Calculated properties

MgSnF₆ [R3̄] / DFT-r2SCAN / V/N 13.4 A^3/atom
Hf₂ON₂ [P3̄m1] / DFT-r2SCAN / V/N 11.8 A^3/atom
GdAu2Si2 [I4/mmm] / DFT-PBE / compression modulus 112 GPa
Y4AsP2 [R-3m] / r2SCAN+rVV10 / heat of formation -1.56 eV atom⁻¹
NbOCl₂ [C2] / r2SCAN+rVV10 / V/N 20.1 A^3/atom
RbSrBi [Pnma] / r2SCAN+rVV10 / V/N 43.2 A^3/atom
Rb₂CuCrF₆ [Fm3̄m] / r2SCAN+U / V/N 14.3 A^3/atom
BiOF [P4/nmm] / DFT-PBE / V/N 13.8 A^3/atom; vs expt.: volume 14.66 Å³/atom (diffraction)
Li₁₀Fe₉O₁₉ [P1̄] / r2SCAN+U / maximum local magnetic moment 3.95 Bohr magnetons / energy of the lowest non-ferromagnetic order relative to the ferromagnetic state -76 meV per magnetic atom
Ca₇La₂Os [P3̄m1] / DFT-r2SCAN / crystallographic density D_x 2.98 g/cc / cohesion energy 3.06 eV atom⁻¹
Zr3Nb2Zn3 [P63/mcm] / DFT-PBE / heat of formation -0.16 eV atom⁻¹
MgCr2SiO6 [P-1] / r2SCAN+U / heat of formation -2.66 eV atom⁻¹
Ba₂CdWO₆ [I4/m] / DFT-HSE06 / theoretical smallest valence-to-conduction band separation at the same k-point 4.84 eV / theoretical band gap including spin-orbit coupling 4.59 eV / crystallographic density D_x 7.61 g/cc / energy above the lowest-energy combination of other phases -29 meV per atom
KScTe₂ [R3̄m] / DFT-HSE06 / net magnetic moment μ 0.00 μB/atom
Mn₃O₅(OH) [Cm] / r2SCAN+U+rVV10 / net magnetic moment μ 0.40 μB/atom
CsCuF₄ [I4/mcm] / r2SCAN+rVV10 / V/N 18.6 A^3/atom
Ca2Co3Zn6Al8 [R-3m] / DFT-r2SCAN / V/N 15.2 A^3/atom
ZrAl [P6mm] / DFT-r2SCAN / V/N 19.3 A^3/atom
Rb2KCuCl6 [P21/c] / r2SCAN+rVV10 / theoretical E_g 1.02 eV
Ti3Ta6C7Br2 [P3m1] / r2SCAN+rVV10 / net magnetic moment μ 0.00 μB/atom
Ba3HgCd5P6 [P31m], start: r²SCAN / G0W0@r2SCAN / lowest direct QP gap from one-shot GW starting from r2SCAN 1.19 eV / ΔE_g (direct minus fundamental, G0W0 from r²SCAN) 0.00 eV
Rb2TlAlF6 [Fm-3m] / DFT-r2SCAN / net magnetic moment μ 0.00 μB/atom
delafossite CuCoO₂ [R3̄m], (112̄0) slab, against: water / HSE06, with the vacuum from r2SCAN / IP_HSE06 5.67 eV / depth of the HSE06 conduction band minimum below the vacuum level 3.23 eV
Cs2Si2S5 [C2/c] / HSEsol / theoretical smallest valence-to-conduction band separation at the same k-point 4.32 eV / crystallographic density D_x 2.85 g/cc / energy above the lowest-energy combination of other phases -49 meV per atom
HfCl₂ [Pnma] / r2SCAN+D3 / V/N 21.9 A^3/atom
TlCuSe [P4/nmm] / HSEsol / V/N 22.5 A^3/atom
Na3O(N3) [R-3m] / r2SCANh / net magnetic moment μ 0.00 μB/atom
PuCm₂O₅ [R3̄m] / DFT-r2SCAN / heat of formation -3.52 eV atom⁻¹
Rb3IrBr6 [P21/c] / r2SCAN+rVV10 / V/N 34.2 A^3/atom
BSF [Amm2] / rev-vdW-DF2 / crystallographic density D_x 1.96 g/cc / energy above the lowest-energy combination of other phases 51 meV per atom
Y₂Mo₂Co₁₅ [R3̄m] / DFT-r2SCAN / net magnetic moment μ 1.25 μB/atom
Au2AlCrO4 [R-3m] / r2SCAN+U / crystallographic density D_x 9.64 g/cc / energy above the lowest-energy combination of other phases 16 meV per atom